Calculated properties

Q: What does GGA-PBE give for ordered In0.75Ga0.25As in Amm2, orthorhombic (pressure: 6 GPa)?
A: The atomic volume is 25.6 Å3/atom.

Q: What does GGA-PBE give for AuMnV2O7 in C2, monoclinic?
A: The atomic volume is 13.4 Å3/atom.

Task: estimate the PET-OMat-S (machine-learned potential) result for Ga3Al3N3As2P in P31m, trigonal (-3.6% (0001) biaxial strain).
Answer: atomic volume 15.8 Å3/atom

Q: What does AM05+U give for CdZn2Te3 in P3m1, trigonal?
A: The atomic volume is 29.9 Å3/atom.

Task: estimate the r²SCAN result for CsBiRe2O8 in P-3m1, trigonal (+1.5% (0001) biaxial strain).
Answer: atomic volume 22.2 Å3/atom

Task: estimate the PBE+D3(BJ) result for antimony sulphoiodide in Pnma, orthorhombic.
Answer: atomic volume 28.8 Å3/atom
When SbSI (Pnma) is measured, the volume is 29.49 Å³/atom (diffraction).

Task: estimate the GGA-PBEsol result for Mg10TlAs in Amm2, orthorhombic.
Answer: atomic volume 22.0 Å3/atom

Q: What does PBE+D3(BJ) give for ordered In0.5Ga0.5S in P-3m1, trigonal (-1.5% (0001) biaxial strain)?
A: The atomic volume is 23.3 Å3/atom.